First-principles data

According to DFT (r2SCAN), Ti4PdS8 (I-4m2) has a lattice constant a of 7.082 Å and a lattice constant c of 10.02 Å.
At the DFT (r2SCAN) level, Fe substituting for Si (Fe_Si) (site 2 of 2) in 4H-SiC (P6_3mc, No. 186) (1 of 16 replaced) shows a lattice constant a of 3.079 Å, a lattice constant c of 10.08 Å, a mean distance from the doped site to its 4 nearest neighbours of 1.901 Å and a change in volume per atom of 0.187 %.
At the DFT (r2SCAN) level, Ni substituting for Ir (Ni_Ir) in tetragonal Ir2RuNb (P4/mmm, No. 123) (1 of 16 replaced) shows a lattice constant a of 3.867 Å, a lattice constant c of 3.907 Å, a mean distance from the doped site to its 12 nearest neighbours of 2.725 Å and a change in volume per atom of -0.640 %.
According to DFT (r2SCAN), Pb substituting for Ta (Pb_Ta) in D022 Al3Ta (1 of 9 replaced) has a lattice constant a of 3.888 Å, a lattice constant c of 8.535 Å, a mean distance from the doped site to its 12 nearest neighbours of 2.945 Å and a change in volume per atom of 3.107 %.
According to DFT (PBEsol), AgC2N3 (Pnma) has a lattice constant a of 15.73 Å, a lattice constant b of 3.577 Å and a lattice constant c of 6.528 Å. Experimentally, it has a = 16.133, b = 3.612, c = 5.983 Å (diffraction, on the paper's own axes).
According to DFT (PBEsol), SrAl2As2 (P63/mmc) has a lattice constant a of 4.014 Å and a lattice constant c of 17.44 Å.
At the DFT (r2SCAN) level, Zr substituting for Ti in TiAl7 (P2/m) (1 in 4) shows a lattice constant a of 4.956 Å, a lattice constant b of 2.876 Å, a lattice constant c of 9.237 Å, a mean distance from the doped site to its 12 nearest neighbours of 2.892 Å and a change in volume per atom of 1.567 %.
At the DFT (r2SCAN) level, Zr substituting for Hf (Zr_Hf) (next to 10 Hf and 2 In) in hexagonal InHf5 (P-62m, No. 189) (1 of 30 replaced) shows a lattice constant a of 5.485 Å, a lattice constant c of 5.087 Å, a mean distance from the doped site to its 12 nearest neighbours of 3.158 Å and a change in volume per atom of 0.164 %.
At the r2SCAN+D3(BJ) level, orthorhombic VS2 (Cmcm, No. 63) shows a lattice constant a of 3.171 Å, a lattice constant b of 5.492 Å, a lattice constant c of 11.92 Å, a density of 3.682 g/cm³, a mean distance to the nearest neighbour of 2.351 Å and a mean distance from V to its 6 nearest neighbours of 2.351 Å.
According to DFT (PBEsol), ScCoH3 (Cmcm) has a lattice constant a of 3.440 Å, a lattice constant b of 10.31 Å and a lattice constant c of 4.223 Å.
At the DFT (r2SCAN) level, orthorhombic HfAg2Cs2Se4 (C222, No. 21) shows a lattice constant a of 6.336 Å, a lattice constant b of 14.49 Å and a lattice constant c of 6.317 Å.
At the rVV10 level, PdV2S2Se4 (C2/m) shows a lattice constant a of 12.30 Å, a lattice constant b of 3.196 Å and a lattice constant c of 10.01 Å.